DFT results

## K (potassium metal) in Im-3m
r²SCAN+rVV10 results
volume: 75 Å3/atom
experiment: volume = 71.77 Å³/atom (66 K, diffraction)

## Zr15WO9N16 in R3
r²SCAN results
volume: 13 Å3/atom

## SrCaBN2Cl in Pnma
r²SCAN results
volume: 18 Å3/atom

## Ba2PdH4 in Pnma
r²SCAN+rVV10 results
volume: 17 Å3/atom

## Sc2RuPt in Fm-3m
r²SCAN results
volume: 17 Å3/atom

## Y3CuSiSe7 in P63
r²SCAN results
volume: 23 Å3/atom

## Ag2S3 in C2/c
r²SCAN+rVV10 results
volume: 19 Å3/atom

## HfAs2 in P4/nmm
r²SCAN results
volume: 19 Å3/atom

## Li3TaSe4 in P-43m
r²SCAN+rVV10 results
volume: 30 Å3/atom

## Sc2Te2Se in Imm2
r²SCAN+rVV10 results
volume: 28 Å3/atom

## Ti3WRu3 in R-3
r²SCAN results
volume: 15 Å3/atom

## Pt2GaAl in P21
r²SCAN+rVV10 results
volume: 15 Å3/atom

## V2Mo2O11 in P-1
r²SCAN results
volume: 13 Å3/atom

## AlTi3N2 MAX phase
r²SCAN results
volume: 12 Å3/atom

## ZrVNi4 in F-43m
r²SCAN results
volume: 13 Å3/atom

## Li2PbW3O12 in C2/c
r²SCAN+U results
volume: 12 Å3/atom

## Sc2Mg7Sn in P4/mmm
r²SCAN results
volume: 23 Å3/atom

## LiNd4AlO8 in Cmmm
r²SCAN results
volume: 12 Å3/atom

## K3Gd3O5NH in C2/m
HSE06 results
volume: 16 Å3/atom

## AgSb2Te3Cl in P21/m
r²SCAN+rVV10 results
volume: 29 Å3/atom

## Hf6Os5Au2 in I4/mmm
r²SCAN results
volume: 17 Å3/atom

## Ta4SiTe4 in P4/m
r²SCAN+rVV10 results
volume: 29 Å3/atom
experiment: Ta4SiTe4 (Pbam): volume = 25.67 Å³/atom (diffraction)

## GdPaZr6O16 in I-4m2
r²SCAN results
volume: 12 Å3/atom

## TiSn2O6 in P42/mnm
r²SCAN results
volume: 12 Å3/atom

## Cs2PtSe2 in Immm
r²SCAN+rVV10 results
volume: 32 Å3/atom

## 2H delafossite cuprous aluminate
r²SCAN+U results
volume: 10 Å3/atom
experiment: volume = 9.99 Å³/atom (diffraction)

## Cs7Pt4AuBr8Cl16 in Cmm2
HSEsol results
volume: 32 Å3/atom

## ordered Hg0.5Zn6.5GaAlS8Cl4 in P-4
r²SCAN+rVV10 results
volume: 21 Å3/atom

## Co2Zn3 in P4132
r²SCAN results
volume: 12 Å3/atom

## GdGa18B5N24 in P1
HSEsol results
volume: 10 Å3/atom

## TlSc3S5 in Pnma
r²SCAN+rVV10 results
volume: 23 Å3/atom

## InBO2 in R-3c
r²SCAN results
volume: 16 Å3/atom